Calculations on the (1 0 0) facet of Ru₂CoAl₃ (P4/nmm) (film thickness 6.2 Å) with DFT (PBEsol) yield a work function of 4.83 eV.

Calculations on the neutral arsenic vacancy (V_{As}) (4-fold site) in Ca₂AgCu₄As₃ (P4̄m2) (30-site supercell, all Δμ = 0 relative to the elemental phases) with DFT (PBEsol) yield a formation energy of 2.32 eV.

With DFT (r2SCAN), we obtain for neutral iridium on the palladium site (Ir_{Pd}) in IrRhPd (P3̄m1) (54-atom supercell) a density of states within about 0.4 eV of the Fermi level of 1.205 states/eV per atom.

Calculations on MgCu₂SnS₄ (I4̄2m) with DD-r²SCANH yield a calculated widest gap near the Fermi level of 1.667 eV and a calculated gap between filled and empty levels of 1.667 eV. Measurements on it find a band gap of 1.6 eV.

Calculations on substitutional iron on the manganese site (Fe_{Mn}) in Sr₂MnS₂F₂ (P4̄m2) (1/4 substitution) with DFT (PBEsol) yield a substitution energy of 0.78 eV.

With r²SCAN+rVV10, we obtain for ilmenite-type NaMnCl₃ a largest spin moment on one atom of 4.562 μB and an orbital moment of the most magnetic element of 0.001 μB.

Calculations on the (0001) facet of BaPb₃ (R3̄m) (film thickness 14.3 Å) with optB88-vdW yield a calculated band gap of 0.00 eV. In experiments on bulk BaPb3 (R-3m), the band gap is 0 eV (a metal, no gap).

Calculations on substitutional hafnium on the tin site (Hf_{Sn}) in chalcopyrite ZnSnAs₂ (1/8 substitution) with MACE-MPA-0+D3(BJ) (machine-learned potential) yield a substitution energy of 0.24 eV.

With DFT (r2SCAN), we obtain for substitutional iridium on the strontium site (Ir_{Sr}) in Sr₂CuO₃ (Immm) (1/10 substitution) (remark: doubtful: the cells may differ in a second way, such as a distortion that only some of them made, so their differences needn't come from the stated change) a mean distance from the doped site to its 7 nearest neighbours of 2.354 Å.

Calculations on the (1 0 0) facet of LaCoNiP₂ (I4̄m2) (film thickness 3.8 Å) with DFT (r2SCAN) yield a magnetic moment of 0.00 μB per atom.

With DFT (PBEsol), we obtain for the (1 0 0) facet of ZrCoSi₃ (Cmmm) (film thickness 5.7 Å) a work function of 4.72 eV.

Calculations on the (1 1 0) facet of CaPb (P4/mmm) (film thickness 5.0 Å) with r²SCAN+SOC yield a density of states within about 0.2 eV of the Fermi level of 0.428 states/eV per atom.

With hybrid DFT (HSE06), we obtain for substitutional antimony on the bismuth site (Sb_{Bi}) in CsGeBiBr₆ (P312) (dopant: Sb, 16.7%) a calculated widest gap near the Fermi level of 3.470 eV and a calculated gap between filled and empty levels of 3.470 eV.

With DFT (PBEsol), we obtain for the neutral selenium vacancy (V_{Se}) in LiAlSe₂ (I4̄2d) (32-site supercell, all Δμ = 0 relative to the elemental phases) a formation energy of 3.13 eV.

Calculations on HfCrFeAl (F4̄3m) with PBEsol+SOC yield a magnetic moment of 0.75 μB per atom.

Calculations on LaTlInBiSe₄ (P2/m) with SOGGA11 yield a shear modulus (Hill average) of 18.41 GPa, a Young's modulus (Hill average) of 46.05 GPa, a Poisson's ratio (Hill average) of 0.251, a longitudinal speed of sound in a polycrystal of 2.834 km/s, a transverse speed of sound in a polycrystal of 1.635 km/s and an elastic Debye temperature of 174.7 K.

Calculations on TaCo2In (Fm-3m) with mBEEF yield a magnetic moment of 0.50 μB per atom.

With HISS, we obtain for substitutional copper on the iron site (Cu_{Fe}) in Zr₄FeNi (I422) (1/4 substitution) a density of states within about 0.4 eV of the Fermi level of 0.661 states/eV per atom.

With DFT (PBEsol), we obtain for the neutral sodium vacancy (V_{Na}) (site 2 of 2) in Na₂ScAgCl₆ (R3) (30-atom supercell) a net spin moment of the cell of 1 μB and a largest spin moment on one atom of 0.228 μB.

With SevenNet-l3i5 (machine-learned potential), we obtain for Cs₃RbBr₄F₄ (Amm2) a bulk modulus of 14 GPa.

With DFT (LDA), we obtain for the neutral palladium vacancy (V_{Pd}) (12-fold site) in Pd₆SnSb₂ (P6̄2m) (27-site supercell, all Δμ = 0 relative to the elemental phases) (remark: doubtful: it includes the strain energy of another functional's geometry) a formation energy of 1.17 eV.

With hybrid DFT (HSE06), we obtain for substitutional scandium on the yttrium site (Sc_{Y}) in Y₂NiAs₂ (P6₃/mmc) (1/12 substitution) a density of states within about 0.4 eV of the Fermi level of 0.162 states/eV per atom.

With BLYP, we obtain for the (1 0 0) facet of CaRuNiSi₂ (I4̄m2) (film thickness 5.9 Å) a work function of 3.47 eV.

With TASK, we obtain for a 2D sheet of AuInTe₂ (Pccm) (4-layer slab) a calculated smallest direct gap of 1.998 eV.

Calculations on MgHf₂In₃ (Cmmm) with DFT (PBEsol) yield a density of states within about 0.2 eV of the Fermi level of 0.372 states/eV per atom, a shear modulus (Hill average) of 53.80 GPa, a Young's modulus (Hill average) of 134.8 GPa, a Poisson's ratio (Hill average) of 0.252, a longitudinal speed of sound in a polycrystal of 4.107 km/s and a transverse speed of sound in a polycrystal of 2.364 km/s.

With DFT (PBEsol), we obtain for the (1 0 0) facet of K₂NaSbO₄ (I4̄) (film thickness 15.3 Å) an electron affinity of 3.55 eV.

Calculations on substitutional lithium on the lead site (Li_{Pb}) (site 2 of 2) in Pb₃CdTe₄ (Cmmm) (1/12 substitution) with optB88-vdW yield a calculated gap between filled and empty levels of 0.000 eV.

With vdW-DF-C09, we obtain for the (0 0 1) facet of TiV₃ (Cmcm) (film thickness 10.5 Å) (remark: doubtful: it includes the strain energy of another functional's geometry) a surface energy of 2.69 J/m².

With HISS, we obtain for the (110) surface of Ba4SrAu (P21/m) (10.6 Å film) a work function of 2.40 eV.

With sX-LDA, we obtain for the (1 0 1) facet of ScCuOS (P4/nmm) (film thickness 13.2 Å) (remark: doubtful: the cells may differ in a second way, such as a distortion that only some of them made, so their differences needn't come from the stated change) a calculated smallest direct gap of 2.600 eV.

Calculations on substitutional tellurium on the phosphorus site (Te_{P}) in AsP (R3̄m) (1/26 substitution) with optB88-vdW yield a density of states within about 0.4 eV of the Fermi level of 0.215 states/eV per atom.

Calculations on C substituting for O (next to 2 Mg and 2 Ti) in karrooite (MgTi2O5) (Cmcm) (1 in 30) with optB88-vdW (remark: doubtful: it includes the strain energy of another functional's geometry) yield a substitution energy of 9.16 eV.